First-principles data

Crystal	Space group	System	measured	Theory	Remark	Result
rock-salt RbBr	Fm-3m	-1.5% biaxial strain in the (110) plane	unstrained RbBr (rocksalt, Fm-3m): band gap 7.4 eV	LDA	-	theoretical band gap 4.21 eV
akimotoite (MgSiO₃)	R3̄	+2% uniaxial strain along [0001]	unstrained MgSiO3 (R-3): volume 8.75 Å³/atom (diffraction)	rigid-ion Morse (force field)	-	volume 9.4 Å³ per atom
LaAgSeTe	R3m	at 1 GPa	-	PBE+D3(BJ)	doubtful: the cells may differ in a second way, such as a distortion that only some of them made, so their differences needn't come from the stated change	volume 27.4 Å³ per atom
ZnCdPbO₃	P4mm	at 1.5 GPa	-	r2SCAN+rVV10	-	volume 15.2 Å³ per atom
YInAlN₃	P2₁	-	-	PBEsol	-	formation energy -1.04 eV per atom
SrAg₂O₂	I4₁/amd	-	-	PBEsol	-	formation energy -1.17 eV per atom
rock-salt InN	Fm3̄m	on the lattice of ZrN	unstrained InN (Fm-3m): bulk modulus 170 GPa	MACE-MPA-0 (machine-learned potential)	-	bulk modulus 240 GPa
Mg₄OsN₄	P4̄3m	-	-	PET-OMat-S (machine-learned potential)	-	formation energy 0.07 eV per atom
PdAs	Cmc2₁	-	-	PBEsol	-	volume 16.9 Å³ per atom
WVS₂Se₂	P3m1	+3% biaxial strain in the (0001) plane, other dimensions held	-	PBE+D3(BJ)	-	density of states within about 0.2 eV of the Fermi level 0.297 states/eV per atom; spin polarisation near the Fermi level -52.73 %; largest spin moment on one atom 0.776 μB; energy relative to the unstrained cell 22.97 meV/atom; mean in-plane stress, positive in tension 6.441 GPa
Ba₂SbPO₆	Fm3̄m	-	-	MACE-MPA-0 (machine-learned potential)	-	bulk modulus 129 GPa
Zr2RuN3	P-3m1	-	-	PBE	-	formation energy -1.04 eV per atom
L11 CuNi	-	-	-	SevenNet-0 (machine-learned potential)	-	formation energy 0.02 eV per atom
LiCdH2	P4/mmm	-	-	r2SCAN	-	density of states within about 0.2 eV of the Fermi level 0.168 states/eV per atom; mean Fermi velocity 8.987 10⁵ m/s
ordered Ga₀.₇₅In₀.₂₅N	Cm	-	-	PET-OMAD-S (machine-learned potential)	-	volume 12.4 Å³ per atom
Ge₃N₄	I4̄3d	-	Ge3N4 (γ, Fd-3m): bulk modulus 296 GPa	PBE	-	bulk modulus 179 GPa